| formula | space group | system | measured | method | remark | result |
|---|---|---|---|---|---|---|
| Zr5Sn4 | P6_3/mcm, No. 193 | Ti_Zr (7-fold site), 1 in 20 | - | r2SCAN meta-GGA | - | DOS within ~0.4 eV of EF 0.560 states/eV per atom |
| CaRhSi | P4/nmm, No. 129 | (100) surface, 14.3 Å film | - | r2SCAN meta-GGA | - | average distance from each atom to its closest neighbor 2.557 Å; z_max − z_min of the slab's atomic positions 13.07 Å; minimum distance between any two atoms 2.324 Å |
| Hf5Al11 | P4mm, No. 99 | neutral Vac_Al (site 4 of 7), 32-atom cell | - | DFT (PBEsol) | - | DOS within ~0.4 eV of EF 0.401 states/eV per atom |
| MgRuAs | Pnma, No. 62 | neutral N_i, 24-atom cell | - | DFT (PBEsol) | - | DOS within ~0.4 eV of EF 0.423 states/eV per atom |
| TiSn3S4Te4 | Cm, No. 8 | Cl_Te (site 1 of 3), 1 in 8 | - | MACE-MPA-0 (machine-learned potential) | - | energy of substitution -1.51 eV |
| YIn3Te4 | R-3m, No. 166 | neutral Vac_Y, 32-atom cell, from the pure elements | - | r2SCAN meta-GGA | - | E_form 3.80 eV |
| MgZn2O3 | P-3m1, No. 164 | (10-10) surface, 7.8 Å film | - | HSE12s | doubtful: it includes the strain energy of another functional's geometry | surface formation energy 2.21 J m-2 |
| BaH2At | Cm | neutral Ba vacancy (site 1 of 2), 32-atom cell | - | BEEF-vdW | - | computed largest energy gap near the Fermi level 3.276 eV; computed electronic gap between occupied and empty levels 0.000 eV |
| GdPtSi | - | (110) film, about 7 Å thick, with Pd for the outermost Pt | - | r2SCAN meta-GGA | - | total magnetic moment per atom 2.42 μB per atom |
| zircon-type holmium orthovanadate | - | (100) surface, 3.6 Å film | bulk HoVO4 (I41/amd): band gap = 3.79 eV (optical absorption) | DFT (PBEsol) | doubtful | computed band-gap energy 0.49 eV |
| yuanjiangite (AuSn) | - | Ge_Au, 1 in 16 | - | BEEF-vdW | doubtful: it includes the strain energy of another functional's geometry | energy of substitution 0.78 eV |
| Ba3Ag2Sn2 | C2/m | (010) surface, 9.9 Å film | - | r2SCAN meta-GGA | - | DOS within ~0.2 eV of EF 0.572 states/eV per atom |
| YTaN2 | Pnma, No. 62 | Bi_Y, 1 in 8 | - | HSE06 hybrid DFT | - | energy of substitution 6.83 eV |
| Ta2NbAsP2 | Amm2, No. 38 | (010) surface, 5.0 Å film | - | DFT (PBEsol) | - | DOS within ~0.2 eV of EF 0.606 states/eV per atom |
| Cd2SnBr6 | C2/m, No. 12 | - | - | revPBE0 | - | computed largest energy gap near the Fermi level 3.895 eV; computed electronic gap between occupied and empty levels 3.895 eV |
| Sn5Se4 | P2_1/c, No. 14 | neutral Vac_Se (site 1 of 2), 36-atom cell | - | DFT (PBEsol) | - | mean outward NN displacement Δr around the defect -0.168 Å; maximum atomic displacement in the host lattice 1.341 Å |
| BaZnS2 | P4_2/m, No. 84 | - | - | DFT (PBEsol) | - | bulk modulus K 31 GPa |
| titanium orthosilicate | P-42_1m, No. 113 | (100) surface, 4.4 Å film | - | GW (G0W0@r²SCAN) | - | computed minimum direct energy gap 6.706 eV |
| BeCdSn2As4 | I-4, No. 82 | Si_Sn (site 2 of 2), 1 in 8 | - | HSE06 hybrid DFT | - | computed largest energy gap near the Fermi level 0.962 eV; computed electronic gap between occupied and empty levels 0.962 eV |
| Ag2CdSiSSe3 | Cm, No. 8 | Sb_Cd, 1 in 4 | - | DFT-LDA | doubtful | computed largest energy gap near the Fermi level 0.278 eV |
| TiRuAgAl | I-4m2, No. 119 | (100) surface, 3.7 Å film | - | HSEsol | doubtful | DOS within ~0.2 eV of EF 0.303 states/eV per atom |
| Y5Ir2Pb | Fmmm, No. 69 | Sc_Y (3-fold site), 1 in 20 | - | DFT (PBEsol) | - | DOS within ~0.4 eV of EF 0.940 states/eV per atom |
| PbMn2I6 | C2/m, No. 12 | 2D slab, 1 layer | - | HSE06+D3 | - | E_vac − E_VBM 6.70 eV |
| Cu2In2Te3S | C2, No. 5 | - | - | r2SCAN meta-GGA | - | V/N 27.8 Å³/atom |